Computed values

compound; space group; system; theory; remark; energy of formation [eV/atom]; experiment
rhombohedral ordered AlAs0.5Sb0.5; No. 160; -; LDA; -; -0.3; -
tetragonal SnPbSeS; No. 123; -; rSCAN; doubtful: it includes the strain energy of another functional's geometry; -0.5; -
GaSe; -; atomically thin sheet; revPBE+D3(BJ); doubtful: it includes the strain energy of another functional's geometry; -0.5; -
HfZrMo2N4; P-6m2; 1 + 1 superlattice; PET-MAD-S 1.6 (machine-learned potential); -; -1.0; -
ZrSnSe2S2; P2/m; 2 + 2 superlattice; PBE+D3(BJ); -; -0.9; -
monoclinic NiCoFe2B4; No. 6; 1 + 1 superlattice; LDA; doubtful: it includes the strain energy of another functional's geometry; -0.5; -
CdZnSSe; R3m; -; PBE; -; -0.7; -
hexagonal Al5W; No. 182; -; PBEsol; -; -0.2; -
orthorhombic ScLuLa6; No. 25; 3 + 3 superlattice; r²SCAN; -; 0.0; -
smithsonite (ZnCO3); No. 167; -; PBE; doubtful: it includes the strain energy of another functional's geometry; -1.4; formation enthalpy -818 kJ/mol (298 K)
tetragonal Mg3SSe2; No. 119; -; PET-OMat-S (machine-learned potential); -; -1.3; -
monoclinic ordered Ge0.5Si0.5O2; No. 4; -; MACE-MPA-0 (machine-learned potential); -; -2.4; -
monoclinic ordered Hf0.5Zr0.5Ge0.5Si0.5O4; No. 3; 2 + 2 superlattice; PBE; -; -2.8; -
tetragonal SnCuAg; No. 139; -; MACE-MPA-0 (machine-learned potential); -; 0.0; -
In4Ga2Sb3As3; Pmn21; 2 + 2 superlattice; r²SCAN; -; -0.3; -
trigonal SnCu2Ag; No. 156; -; PET-OMAD-S (machine-learned potential); -; 0.2; -
monoclinic ordered GeS0.25Se0.75; No. 6; -; rev-vdW-DF2; -; -0.3; -
tetragonal AlPt4La2GeSi2; No. 99; 1 + 1 superlattice; MACE-MPA-0 (machine-learned potential); -; -1.1; -
monoclinic SnTaSe2S2; No. 6; 1 + 1 superlattice; r²SCAN; doubtful: it includes the strain energy of another functional's geometry; -0.7; -
monoclinic ordered Hf0.5Ti0.5N; No. 12; -; PET-OMat-S (machine-learned potential); -; -1.8; -
monoclinic Al2GaIn3Sb3As3; No. 6; 2 + 2 superlattice; r²SCAN; doubtful: it includes the strain energy of another functional's geometry; -0.3; -
rhodochrosite (MnCO3); R-3c; -; PBEsol; not the ground state; -1.4; formation enthalpy -892 kJ/mol (298.15 K, Holland-Powell assessment of calorimetry and phase equilibria)
orthorhombic NbScSi2; No. 31; -; PET-OMAD-S (machine-learned potential); -; -0.8; -
Cd2ZnSe3; P3m1; -; rSCAN; doubtful: it includes the strain energy of another functional's geometry; -0.7; -